Computed values

* half-Heusler LiZnN: PBEsol ΔHf -0.35 eV per atom; vs experiment: formation enthalpy = -137 kJ/mol (powder, high-temperature oxide melt drop solution calorimetry)
* B1 CaS: HSE06 ΔHf -2.33 eV per atom; vs experiment: formation enthalpy = -476 kJ/mol (298 K)
* natrotantite (Na2Ta4O11): HSE06 ΔHf -2.83 eV per atom
* FeB-type HfSi (space group Pnma): revPBE+D3 ΔHf -0.97 eV per atom; vs experiment: formation enthalpy = -142.26 kJ/mol
* orthorhombic Cr7C3: rVV10 ΔHf -0.04 eV per atom; vs experiment: formation enthalpy = -149.2 kJ/mol (298 K, adiabatic oxygen combustion calorimetry)
* CsCdAuS2 (space group Cmme): LDA ΔHf -0.74 eV per atom
* CdSc2S4 thiospinel: HSEsol ΔHf -1.80 eV per atom
* cubic Laves phase LuAl2 (space group Fd-3m): SCAN ΔHf -0.51 eV per atom
* corundum-type V2O3 (space group R-3c): vdW-DF3-opt2 ΔHf -2.49 eV per atom; vs experiment: formation enthalpy = -1228 kJ/mol (298 K)
* UB2 (space group P6/mmm): r²SCAN+rVV10 ΔHf -0.60 eV per atom; vs experiment: formation enthalpy = -164.5 kJ/mol (298 K)
* tetragonal Ta5Si3: r²SCAN+D3 ΔHf -0.71 eV per atom; vs experiment: formation enthalpy = -334.9 kJ/mol
* rock-salt BaSe: LDA ΔHf -2.10 eV per atom; vs experiment: formation enthalpy = -89 kcal/mol, or -1.93 eV/atom (298.15 K)
* Gd3Ga5O12 (space group Ia-3d): r²SCAN+D4 ΔHf -2.82 eV per atom
* NaYbS2 (space group R-3m): vdW-DF3-opt2 ΔHf -1.67 eV per atom
* RbClO3 (space group R3m): PBEsol ΔHf -0.83 eV per atom; vs experiment: formation enthalpy = -93.8 kcal/mol (298 K)
* B20 OsSi: r²SCAN+D4 ΔHf -0.40 eV per atom; vs experiment: formation enthalpy = -65.2 kJ/mol (298 K)